formula  symmetry  case  lab value  functional  remark  result
C20H14N2O8  P-1  at 2 GPa  -  HSE06+D3(BJ)  -  calculated minimum direct band gap 2.487 eV
MnNi₂Bi  No. 123  -  -  PET-OMat-S (machine-learned potential)  -  E_f 0.20 eV per atom
Ba2Zr2N5  P4/mmm  -  -  SG4  -  volume per atom 17.1 Å^3/atom
InAlO3  R3c  -1% biaxial strain in the (10-10) plane  -  PBEsol  -  volume per atom 10.1 Å^3/atom
Ga₂Al₂NAs₃  No. 115  -  -  TM  -  E_f -0.22 eV per atom
TiPt₂S₄Te₂  No. 12  -  -  MVS  -  calculated energy gap 0.27 eV
Fe5Ge2  Ibam  +2% biaxial strain in the (001) plane, other dimensions held  -  HSE06  -  calculated energy gap 0.00 eV
Nb₄W₂RuCu  No. 166  -  -  PBEsol  -  volume per atom 15.9 Å^3/atom
Cu2Sb-type manganese aluminum germanide  No. 129  -  a = 3.91, c = 5.943 Å (tetragonal, X-ray diffraction), density 5.65 g/cm³ (tetragonal)  PBEsol  -  a-axis length 3.848 angstrom; cell parameter along the c axis 5.827 angstrom; volumetric mass density 5.949 g/cc; mean distance to the closest neighbouring atom 2.506 angstrom; shortest Al–neighbor distance in the first coordination shell 2.519 angstrom; distance from aluminum to the furthest atom in its first coordination sphere 2.723 angstrom
indium bismuthide  No. 123  at 2 GPa  -  BLYP  doubtful  mean magnitude of the group velocity on the Fermi surface 8.447 10⁵ m/s
Ru₃Al₂Si  No. 65  (100) biaxial strain, ε = +1.5%  -  r2SCAN+rVV10  -  calculated energy gap 0.00 eV
α-tungsten trioxide  No. 129  +2.25% [100]/[001] shear strain  -  HSE06  doubtful  directionally averaged hole effective mass (harmonic mean) 1.532 m_0
Fe4CoSn2  R-3m  -  -  PBEsol  -  density of states within about 0.2 eV of the Fermi energy 0.672 states/eV per atom; spin polarization near the Fermi level -13.69 %; highest spin magnetic moment among all atomic sites 2.450 μ_B
In₂AlSb₃  No. 139  -  -  r2SCAN+D4  -  density of states within about 0.2 eV of the Fermi energy 0.562 states/eV per atom
sodium chromium disulfide  No. 164  constrained to the NaCrSe₂ lattice  -  LDA  -  magnetic moment per atom 0.75 μ_B/atom
CoRu₂Cu  No. 123  -  -  PBEsol  -  density of states within about 0.2 eV of the Fermi energy 1.213 states/eV per atom; mean magnitude of the group velocity on the Fermi surface 3.246 10⁵ m/s; spin polarization near the Fermi level -13.08 %; G_VRH 119.1 GPa; VRH Young's modulus 310.6 GPa; elastic stiffness constant C11 409.3 GPa
beta-silicon nitride  No. 176  uniaxially strained by -2.4% along [0001], zero transverse strain  Si3N4 (amorphous): electron mass 0.5 m_e (film, approximate value)  LDA  doubtful  electron effective mass m* 0.78 m_0
β-lithium nitride  -  -  Li3N (hexagonal alpha-Li3N, P6/mmm): band gap 2.18 eV (single crystal, optical measurement)  PBEsol  -  calculated energy gap 1.20 eV
Hf2Co  I4/mcm  -  -  PET-OMat-S (machine-learned potential)  -  elastic stiffness constant C44 26.14 GPa; isotropic Poisson ratio (VRH) 0.401; polycrystalline longitudinal elastic wave velocity vl 3.641 km/s; polycrystalline shear wave velocity 1.480 km/s; θD^el 190.6 K
Ba₂ZrS₂Te₂  No. 139  -  -  LAK  -  electron effective mass m* 0.32 m_0
Pd₃Co  No. 194  (0001) biaxial strain, ε = +1.5%  -  PBEsol  -  volume per atom 14.0 Å^3/atom
MnFe₅PtCo  No. 38  -  -  GAM  -  density of states within about 0.2 eV of the Fermi energy 0.662 states/eV per atom; spin polarization near the Fermi level -56.34 %; highest spin magnetic moment among all atomic sites 3.590 μ_B
Sb₈Se₅STe₆  No. 8  uniaxial strain ∥ [100]: -1.5%  -  r2SCAN+D3(BJ)  -  directionally averaged hole effective mass (harmonic mean) 0.339 m_0; total energy per atom referenced to zero strain 0.644 meV/atom; σ (uniaxial, tension positive) -0.456 GPa
MnSn6  Cmcm  -  -  TM  -  magnetic moment per atom 0.49 μ_B/atom